PdPt₅Zn₂ (Pbam) by DFT (r2SCAN) -> states at the Fermi level per eV per atom of its element (Pd 4d) 0.91, states at the Fermi level per eV per atom of its element (Pt 5d) 1.01, states at the Fermi level per eV per atom of its element (Zn 3d) 0.023
MoPt₄Cu (C2/m) by DFT (r2SCAN) -> nearest neighbours (Pt–Cu) 2.69 Å, nearest neighbours (Mo–Pt) 2.74 Å
C₈H₈OS₂ (P1̄) by hybrid DFT (HSE06) -> theoretical least direct gap 2.86 eV, theoretical band gap with spin-orbit coupling 2.74 eV
Y₄RhSn₈ (Pmm2) by DFT (r2SCAN) -> permittivity at 633 nm (ε1) -0.05, permittivity at 633 nm (ε2) 19
Sr₂Ag₃Ga (Fmmm) by DFT (r2SCAN) -> interband ε2 (3 eV) 3.9, interband ε2 (5 eV) 3.8
PbNi(SeO4)2 (R-3) by r2SCAN+U -> mean spins with what they induce (Ni) 2 μB
C₄H₈F₄O₂Te (C2/c) by r2SCAN+rVV10 -> volume 9.4 Å³ per atom [lab value: volume = 9.97 Å³/atom (100 K, diffraction)]
Na5NpO6 (C2/m) by DFT (r2SCAN) -> elastic constant (C46) -2.7 GPa
La₃Ir₂Ge₄ (C2/m) by DFT (r2SCAN) -> plasma frequency 2.71 eV, rms Fermi velocity 3.92 ×10⁵ m/s, resistivity times mean free path 28.3 ×10⁻¹⁶ Ω m², lowest plasma frequency 2.10 eV, highest plasma frequency 3.01 eV, resistivity times mean free path along best axis 24.2 ×10⁻¹⁶ Ω m²
Y₃Pd₇Ge₄ (C2/m) by DFT (r2SCAN) -> states at the Fermi level 0.49 per eV per atom
K₅SnAs₃ (P2₁/c) by r2SCAN+rVV10 -> hole mass (along b) 1.5 m_e, hole mass (at 16° from the normal to the bc plane) 7.0 m_e, hole mass (at 16° from c) 8.8 m_e
Nb3V3Rh2 (R32) by DFT (r2SCAN) -> mean interband ε2 from 800 to 2500 nm 71